Simulation summary

In experiments on CdO (Fm-3m), the optical gap is 2.29 eV (polycrystal, direct, Burstein-shifted, electron concentration 0.9 to 1.6e20 cm-3, photocurrent quantum yield spectra). DFT (LDA) gives CdO (space group Fm-3m) (-0.8% biaxial strain in the (001) plane) a theoretical electronic band gap of 0.0 eV. PBEsol+DMFT predicts that PdInCl6 (space group P-1) has a theoretical electronic band gap of 0.0 eV. DFT (LDA) gives Ta3WB4 (space group P-1) a theoretical electronic band gap of 0.0 eV. LAK gives HfSn2 (space group Cmcm) a theoretical electronic band gap of 0.0 eV. DFT-r2SCAN gives rubidium uranate (space group I4/mmm) a theoretical electronic band gap of 2.2 eV. rVV10 gives C5Cl8F4N2O (space group C2/c) a theoretical electronic band gap of 3.7 eV. When unstrained CsHgNO3Cl2 (P63/mmc) is measured, the band gap is 3.1 eV. HSE12s gives CsHgNO3Cl2 (space group P6_3/mmc) ((10-10) in-plane biaxial strain of +1%) a theoretical electronic band gap of 5.3 eV. HISS predicts that molybdenum trisulphide (space group Cmcm) has a theoretical electronic band gap of 0.0 eV. DD-PBE0 predicts that Na2CaHfTe4 (space group P2/m) has a theoretical electronic band gap of 1.0 eV. N12 gives RuPN (space group Cm) a theoretical electronic band gap of 0.0 eV. DFT-HSE06 predicts that Ca2TeF2 (space group P-3m1) ((11-20) in-plane biaxial strain of -1.5%) has a theoretical electronic band gap of 2.5 eV. DFT-r2SCAN gives Hf5Mo2 (space group I4/mmm) a theoretical electronic band gap of 0.0 eV. evGW@r²SCAN gives Mo2VReTe8 (space group Imm2) ((010) in-plane biaxial strain of -2%) a theoretical electronic band gap of 1.0 eV. DFT-PBEsol gives Ti4VGe3 (space group I4/mcm) (+2.4% [110] uniaxial strain) a theoretical electronic band gap of 0.0 eV. DFT-HSE06 predicts that zeta phase FeZn13 ((001) in-plane biaxial strain of +1.2%) has a theoretical electronic band gap of 0.0 eV. HSE03 gives Au4In3Sn3Sb2 (space group R3m) a theoretical electronic band gap of 0.0 eV. vdW-DF predicts that YInSe3 (space group R3m) has a theoretical electronic band gap of 0.5 eV. DFT-HSE06 gives Cu2SnTe3 (space group Imm2) (pressure: 3 GPa) (remark: doubtful) a theoretical electronic band gap of 0.3 eV. DFT-PBEsol predicts that Mg3Y3CuSi2 (space group P-62m) has a theoretical electronic band gap of 0.0 eV. GW (G0W0@PBE) gives CdZn2S3 (space group P3m1) a theoretical electronic band gap of 2.4 eV. DFT-PBEsol predicts that MgAl2Se2Te2 (space group C2) has a theoretical electronic band gap of 1.9 eV. DFT-PBEsol predicts that Ta3WB3 (space group R3m) (+1.5% [0001] uniaxial strain) has a theoretical electronic band gap of 0.0 eV. DFT (LDA) predicts that Au4Ga3Bi3 (space group P3m1) (+1% biaxial strain in the (0001) plane) has a theoretical electronic band gap of 0.0 eV. DFT-HSE06 predicts that MnRh2WO8 (space group Cmmm) ((100) plane strained biaxially by -3.6%, remaining dimensions unchanged) has a theoretical electronic band gap of 0.0 eV.